With HSE06+D3, we obtain for SnO (space group Cmcm) a V/N of 19.9 Å³/atom. Experiment gives SnO (P4/nmm) a volume of 18.13 Å³/atom (296 K, diffraction).
With DFT (LDA), we obtain for Rh5Cd2SiB2 (space group P4/mbm) a density of 10.57 g/cc, a formation energy ΔE_cp relative to the most competing phases of 2 meV atom⁻¹ and a DOS(E_F) of 0.24 per eV per atom.